- RuSi₂ (I4/mmm): optB86b-vdW average DOS within approximately ±0.2 eV of the Fermi level 0.624 states/eV per atom, Fermi-surface average of vF 4.874 10⁵ m/s
- wurtzite CdS: PBE+D3(BJ) hole effective mass (harmonic mean over directions) 0.327 m0; vs lab value: hole mass = 0.8 m_e (density-of-states)
- Hf₂TiVN₄ (P4mm), at p = 4 GPa: r2SCAN average DOS within approximately ±0.2 eV of the Fermi level 0.482 states/eV per atom
- MgHgZnTe₃ (Cm): r2SCAN average distance from the Mg site to its 4 nearest neighbors 2.787 Å
- Na₃WN₃ (Cc), biaxial ε∥ = +1%, (010) plane: r2SCAN (remark: doubtful) hole effective mass (harmonic mean over directions) 3.166 m0
- CaFCl (F-43m): HSE06@PBE calculated minimum direct energy gap 8.441 eV
- Th2Zn17-type Th₂Co₁₇, +3% strain applied along the [112̄0] axis: PBEsol avg. transverse strain εT -0.878 %
- CrBr₂ (P3̄m1), at p = 3 GPa: r2SCAN+rVV10 magnetic moment per atom 1.33 Bohr magnetons per atom
- SnO₂ (P3₁21): r2SCANh calculated band gap 3.10 eV; vs lab value: SnO2 (rutile, P42/mnm): band gap = 3.5 eV
- HfZrTi₂N₄ (Pmmm): LDA atomic volume 10.4 A^3/atom
- Cu₃In (Pm3̄m), keeping the Ag₃In lattice: PBE calculated band gap 0.00 eV
- Sn₃Se₅S, two-dimensional crystal: PBE lattice parameter a 6.640 Å, mean nearest-neighbor separation 2.682 Å, thickness d from the bottommost to the topmost atom 3.204 Å, smallest first-neighbour distance of selenium 2.725 Å, longest Se bond length in the first coordination shell 2.745 Å
- SiGeN2O (P21): GLLB-SC (remark: doubtful) hole effective mass (harmonic mean over directions) 1.880 m0
- InAlPSb (P-4m2): r2SCAN E_f -0.32 eV atom⁻¹
- InCl₃, two-dimensional crystal: r2SCAN electron affinity (EA) 3.99 eV
- AuF (I4/mmm): r2SCAN+D3(BJ) ρ 11.55 g cm⁻³, mean nearest-neighbor separation 2.424 Å, lattice parameter a 3.415 Å, average first-shell bond length around the Au site 2.424 Å
- Sc₄Te₂Se (R3̄m), biaxial ε∥ = -2%, (0001) plane: PBEsol lattice parameter a 3.747 Å, lattice constant c 39.71 Å, ρ 5.302 g cm⁻³, mean nearest-neighbor separation 2.800 Å, smallest first-neighbour distance of scandium 2.664 Å, longest Sc bond length in the first coordination shell 3.226 Å
- KSnI₂Br (Amm2), at p = 6 GPa: PET-OMat-S (machine-learned potential) atomic volume 36.9 A^3/atom
- ZrTiO₄ (P2₁): LDA atomic volume 10.3 A^3/atom
- Mo₃AlC₂ MAX phase: PET-OMAD-S (machine-learned potential) (remark: without LO-TO splitting) highest phonon wavenumber at q = 0 (without LO–TO splitting) 696 cm-1
- GaVS₂Se₂ (P4̄m2), biaxial ε∥ = -1.5%, (001) plane: PBE+D3(BJ) atomic volume 23.1 A^3/atom
- K₂HgBiF₆ (Fm3̄m): PBEsol DOS at EF 0.321 states/eV per atom
- SnReS2Se2 (P3m1): r2SCAN+D3(BJ) lattice parameter a 3.489 Å, lattice constant c 24.47 Å, ρ 6.786 g cm⁻³, mean nearest-neighbor separation 2.549 Å
- PbSbCl (P3m1): HSE06 calculated band gap 0.00 eV
- TiZn2 (Fd-3m): PBEsol elastic constant C44 73.29 GPa, highest spin moment of any atom 0.805 μB, Poisson's ratio νH in the Hill approximation 0.250, longitudinal sound speed in the polycrystalline material 5.649 km/s, polycrystalline transverse sound velocity 3.260 km/s, θD^el 442.4 K
- Mn₂AlB₂ MAB phase: CHGNet 0.3.0 (machine-learned potential) atomic volume 9.3 A^3/atom; vs lab value: volume = 9.35 Å³/atom (diffraction)
- Pt₂Ru₂GeSi₃ (Pm), biaxial ε∥ = -1.5%, (001) plane: PET-OMAD-S (machine-learned potential) atomic volume 14.0 A^3/atom
- α-GeSe, biaxial ε∥ = -1%, (100) plane: HSE06@PBE calculated minimum direct energy gap 1.411 eV; vs lab value: unstrained GeSe (orthorhombic layered, Pnma): smallest direct gap = 1.21 eV (300 K, photoreflectance)
- GeSi₃ (P3m1): GFN1-xTB (tight binding) min. optical phonon freq. at Γ (imag. as negative) 57.52 cm-1
- B2 RhFe (Pm-3m): PBEsol (remark: doubtful) intraband plasma frequency ωp (isotropic average) 5.904 eV
- Cs₂AuLuI₆ (P4/mmm): PBE E_f -1.23 eV atom⁻¹
- InBPAs (Pmm2): PET-OMat-S (machine-learned potential) min. optical phonon freq. at Γ (imag. as negative) 85.03 cm-1